Simulation summary

tetragonal MgY$_2$ScP (space group P4/mmm)
functional: GGA-PBEsol
lowest optical phonon frequency at Γ (imaginary shown as negative): 84.27 cm⁻¹

tetragonal BeZnSi$_2$As$_4$ (space group I$\bar{4}$)
functional: r2SCAN+SOC
average volume per atom: 20.2 Å3/atom

tetragonal ordered SrMo$_2$Si$_{0.5}$Ge$_{1.5}$C (space group I4mm)
functional: BEEF-vdW
calculated band gap: 0.00 eV

cubic Be$_4$Se$_3$O (space group P$\bar{4}$3m), on the lattice of Be4S3O
functional: r²SCAN
remark: without LO-TO splitting
maximum zone-center phonon frequency (no LO-TO splitting): 744 cm⁻¹

fluorite-type lutetium dihydride, +4.5% shear strain between [001] and [110]
functional: HSE06
electronic DOS in a window of about ±0.2 eV centered on the Fermi energy: 0.161 states/eV per atom
average electron speed at the Fermi level: 8.741 10⁵ m/s
energy difference ΔE with respect to the unstrained lattice: 5.494 meV per atom
shear stress component: 3.717 GPa

orthorhombic PtPdAgIn (space group Cmm2)
functional: GGA-PBEsol
average volume per atom: 16.3 Å3/atom

orthorhombic CsInBr$_3$ (space group Imm2)
functional: HSE06
calculated minimum vertical band gap: 3.615 eV

cubic Be$_3$ZnSe$_4$ (space group P$\bar{4}$3m), at 2.5 GPa
functional: HSE06
calculated minimum vertical band gap: 3.492 eV

Au2BrI (space group P-421m)
functional: HSE06+D3(BJ)
remark: without LO-TO splitting
maximum zone-center phonon frequency (no LO-TO splitting): 239 cm⁻¹

monoclinic niobium diarsenide (space group C2/m), +0.5% biaxial strain in the (001) plane
functional: r2SCANh+SOC
average volume per atom: 18.2 Å3/atom
lab value: unstrained NbAs2 (C2/m): volume 18.01 Å³/atom (295 K, diffraction)

monoclinic Cd$_2$HgSe$_3$ (space group Cc), +1.5% biaxial strain in the (001) plane, other dimensions held
functional: MACE-MPA-0 (machine-learned potential)
lowest optical phonon frequency at Γ (imaginary shown as negative): 27.30 cm⁻¹

full-Heusler NbFe2Al (space group Fm-3m), -1% biaxial strain in the (110) plane
functional: SevenNet-l3i5 (machine-learned potential)
average volume per atom: 12.9 Å3/atom

trigonal NaLi$_2$AcP$_2$ (space group P$\bar{3}$m1), -4.5% biaxial strain in the (0001) plane
functional: HISS+SOC
calculated minimum vertical band gap: 1.771 eV

rhombohedral Zn$_2$Ni$_3$Si (space group R$\bar{3}$m)
functional: r²SCAN
lowest optical phonon frequency at Γ (imaginary shown as negative): 46.90 cm⁻¹

orthorhombic Ca$_2$Rh$_2$Mg (space group Immm)
functional: PET-OMAD-S (machine-learned potential)
Voigt–Reuss–Hill shear modulus: 27.47 GPa
modulus of elasticity (Hill average): 72.56 GPa
VRH Poisson's ratio: 0.321
longitudinal sound velocity v$_l$ (polycrystalline): 4.584 km/s
S-wave velocity of the polycrystalline material: 2.355 km/s
Θ$_D$ (elastic): 285.5 K

orthorhombic VPd$_2$ (space group Cmcm)
functional: GGA-PBEsol
electronic DOS in a window of about ±0.2 eV centered on the Fermi energy: 0.787 states/eV per atom
spin polarization around the Fermi energy: -7.40 %
Voigt–Reuss–Hill shear modulus: 71.22 GPa
modulus of elasticity (Hill average): 192.3 GPa
maximum spin magnetic moment on a single atom: 0.553 Bohr magnetons
VRH Poisson's ratio: 0.350

trigonal ordered Mg$_{0.5}$Hg$_{0.5}$Se (space group P3m1)
functional: PET-MAD-S 1.6 (machine-learned potential)
formation energy per atom: -0.86 eV atom⁻¹

hexagonal calcium telluride (space group P6$_3$/mmc), +1% uniaxial strain along [1-100]
functional: DD-r2SCANH
calculated minimum vertical band gap: 3.267 eV

orthorhombic CaMgSn (space group Pnma)
functional: r²SCAN
compression modulus: 45 GPa

trigonal ordered TaW$_{0.5}$Mo$_{0.5}$N$_2$ (space group P3m1)
functional: HSE06
calculated band gap: 0.00 eV

monoclinic ordered Y$_2$Al$_{0.5}$Ga$_{0.5}$N$_3$ (space group C2/m)
functional: optB88-vdW
electron effective mass m*: 0.34 m0

AgCu7 (space group P4/mmm)
functional: r2SCAN+rVV10
average volume per atom: 12.0 Å3/atom

HfO₇Si₂Sr (space group Cmcm)
functional: r2SCAN+D3(BJ)
average volume per atom: 12.8 Å3/atom

cubic ordered Sc$_{0.75}$Al$_{0.25}$N (space group Pm$\bar{3}$m), +3% biaxial strain in the (001) plane
functional: HSE12s
calculated band gap: 1.59 eV